CsRbCd<sub>2</sub>P<sub>2</sub> (P4mm, #99); PBEsol0; calculated E<sub>g</sub>^dir 1.813 eV
zirconium(IV) oxide (C2/m, #12); vdW-DF-cx; calculated E<sub>g</sub>^dir 4.414 eV; vs experimental value: ZrO2 (monoclinic, P21/c): smallest direct gap = 5.3 eV (electron energy loss spectroscopy)
CuHg<sub>2</sub>AlS<sub>4</sub> (I-4, #82); r2SCAN; calculated E<sub>g</sub>^dir 0.510 eV
Mg<sub>2</sub>HfZrN<sub>4</sub> (P2/m, #10), ε<sub>biax</sub> = +1.2% in the (010) plane; DSH; calculated E<sub>g</sub>^dir 2.249 eV
MgAg<sub>2</sub>SnSe<sub>4</sub> (I-4, #82); GW (G₀W₀@r2SCAN); calculated E<sub>g</sub>^dir 1.311 eV
B1 magnesium monoxide, under +1.5% shear between [001] and [110]; B1WC; calculated E<sub>g</sub>^dir 6.215 eV; vs experimental value: unstrained MgO (Fm-3m): band gap = 7.7 eV (direct, optical)
MgZn6Te7 (R3m); r2SCAN+D3(BJ); calculated E<sub>g</sub>^dir 1.810 eV
BeCdSi<sub>2</sub>As<sub>4</sub> (I-4, #82); HSE06; calculated E<sub>g</sub>^dir 1.844 eV
CsRbSn<sub>2</sub>O<sub>3</sub> (R-3m, #166), ε<sub>biax</sub> = -1.6% in the (10-10) plane; r2SCAN+D3(BJ); calculated E<sub>g</sub>^dir 1.254 eV
Ba<sub>2</sub>Nb<sub>2</sub>O<sub>7</sub> (C2/m, #12), -3% uniaxial strain parallel to [010]; DD-RSH-CAM; calculated E<sub>g</sub>^dir 7.692 eV
Cs<sub>2</sub>KRbPt<sub>2</sub>C<sub>4</sub> (Cm, #8), ε<sub>biax</sub> = -3% in the (010) plane; optB88-vdW; calculated E<sub>g</sub>^dir 0.964 eV
GeSb2S4 (R-3m), -2% biaxial strain in the (0001) plane; SCAN; calculated E<sub>g</sub>^dir 0.625 eV
monoclinic Al4GaInP2As4 (Cm); HISS+SOC; calculated E<sub>g</sub>^dir 2.821 eV; harmonic average of the effective mass of holes over crystal directions 0.259 m_0
CsO<sub>2</sub>Cl (C2/c, #15); DD-r2SCANH; calculated E<sub>g</sub>^dir 7.652 eV
ScTiNO<sub>2</sub> (I2<sub>1</sub>2<sub>1</sub>2<sub>1</sub>, #24); PBEsol+U; calculated E<sub>g</sub>^dir 2.154 eV
wurtzite beryllium monoxide, under +5.4% shear between [11-20] and [0001]; r2SCAN; calculated E<sub>g</sub>^dir 8.357 eV; vs experimental value: unstrained BeO (wurtzite, P63mc): band gap = 10.6 eV